Simulation summary

DFT-r2SCAN predicts that tetragonal HfO4Si in I-4m2 (remark: doubtful: it includes the strain energy of another functional's geometry) has a formation energy of -3.21 eV per atom. Measurements on HfO4Si (I41/amd) find a formation enthalpy of -2050 kJ/mol (powder, 298 K, drop solution calorimetry).

PW91 gives trigonal MgO8Sc2Si2 in P-3c1 (remark: doubtful: it includes the strain energy of another functional's geometry) a formation energy of -3.01 eV per atom.

MACE-MPA-0 (machine-learned potential) gives orthorhombic O8PbSn3 in Cmmm a formation energy of -1.60 eV per atom.

BLYP predicts that orthorhombic Ti2W5 in Fmmm has a formation energy of -0.05 eV per atom.

PET-OMAD-S (machine-learned potential) gives a sheet of ScSb3Te6 a formation energy of -0.37 eV per atom.

PBE+D3(BJ) predicts that LiH in Fm-3m has a formation energy of -0.49 eV per atom. Measurements on LiH (Fm-3m) find a formation enthalpy of -90 kJ/mol (cubic).

DFT-PBE gives rhombohedral CGe4PbSi4 in R3m a formation energy of 0.40 eV per atom.

vdW-DF2 predicts that rhombohedral As2Ga5P3 in R3m has a formation energy of -0.37 eV per atom.

DFT (LDA) predicts that trigonal AsSbSi2Te5 in P3m1 (P3m1 site ordering, fraction of unlike pairs = 10%) (remark: doubtful: it includes the strain energy of another functional's geometry) has a formation energy of 0.05 eV per atom.

DFT (LDA) predicts that trigonal MgO2Zn in P3m1 (remark: doubtful: it includes the strain energy of another functional's geometry) has a formation energy of -2.17 eV per atom.

DFT-PBEsol gives tetragonal InO4V in I4_1/a a formation energy of -2.08 eV per atom.

PET-OMat-S+D3(BJ) (machine-learned potential) gives monoclinic Al3As2Ga5Sb6 in Pm a formation energy of -0.12 eV per atom.

DFT-r2SCAN gives orthorhombic F4FeSn in Cmmm (remark: doubtful: it includes the strain energy of another functional's geometry) a formation energy of -2.30 eV per atom.

DFT-PBEsol predicts that tetragonal Br4CsFe in P4/mmm has a formation energy of -0.98 eV per atom.

DFT-r2SCAN predicts that triclinic Hf3O8Zr in P1 has a formation energy of -3.88 eV per atom.

PET-OMat-S (machine-learned potential) gives orthorhombic MnS2 in Pnnm (remark: not the ground state; doubtful: it includes the strain energy of another functional's geometry) a formation energy of -0.53 eV per atom. In experiments on MnS2 (hauserite, Pa-3), the formation enthalpy is -223.8 kJ/mol, or -0.7732 eV/atom (298.15 K).

SevenNet-0 (machine-learned potential) gives hexagonal NaNbO2 in P-6m2 a formation energy of -1.68 eV per atom.

DFT-r2SCAN gives rhombohedral Ni3O6Te in R3 (magnetic ordering: ferromagnetic) a formation energy of -1.17 eV per atom. In experiments on Ni3O6Te (R3), the formation enthalpy is -1265 kJ/mol (powder, 298 K, transpiration vapour pressure).

DFT-PBE predicts that cubic K2NbS6Ta in Fm-3m has a formation energy of -0.97 eV per atom.

DFT (LDA) gives rhombohedral CdSSeSn in R3m a formation energy of -0.49 eV per atom.

DFT-r2SCAN predicts that tetragonal Ge2O3Sn in I4/mmm (remark: doubtful: it includes the strain energy of another functional's geometry) has a formation energy of -0.82 eV per atom.

DFT-PBE gives ZrSi5N8 in Pm (remark: doubtful: it includes the strain energy of another functional's geometry) a formation energy of -1.13 eV per atom.

DFT-PBE predicts that orthorhombic N2O3Zr3 in Cmc2_1 has a formation energy of -2.60 eV per atom.

DFT-PBEsol predicts that cubic BGdPd3 in Pm-3m has a formation energy of -0.61 eV per atom.

DFT-PBE gives rhombohedral CNbPV in R3m a formation energy of -0.61 eV per atom.

DFT (LDA) gives cubic NbNiSi in F-43m a formation energy of -0.44 eV per atom.

DFT-PBE gives monoclinic NbSe2Te2Ti in Pm a formation energy of -0.77 eV per atom.

DFT-PBEsol gives La3FeAl2O9 in P4/mmm a formation energy of -3.12 eV per atom.

DFT-PBEsol gives rhombohedral AlInO3 in R3c a formation energy of -2.31 eV per atom.

optB88-vdW predicts that orthorhombic NbP2Ta in Imm2 (Imm2 site ordering, fraction of unlike pairs = 33%) (remark: doubtful: it includes the strain energy of another functional's geometry) has a formation energy of -0.95 eV per atom.

DFT-PBEsol gives Pb2RuSnO6 in P4/mmm a formation energy of -1.18 eV per atom.

DFT-PBEsol gives rock-salt AgBr in Fm-3m a formation energy of -0.39 eV per atom. As measured, it has a formation enthalpy of -99.51 kJ/mol (298 K).